Computed values

WMoO₆ (space group Cmm2), at 6 GPa by PBE (remark: doubtful) => hole effective mass (harmonic mean over directions) 1.782 m₀
PbCdTe₂ (space group P-6m2), at 1.5 GPa by revTPSS => DOS near EF (about ±0.2 eV) 0.426 states/eV per atom
Mg₅Se₂Te₃ (space group Cm) by PBE => mean atomic volume 31.2 A^3/atom
PtFe (space group C2/m) by PBEsol => net magnetization 1.59 μ_B/atom [measured: PtFe (P4/mmm): saturation moment per atom 1.7 μB (magnetization)]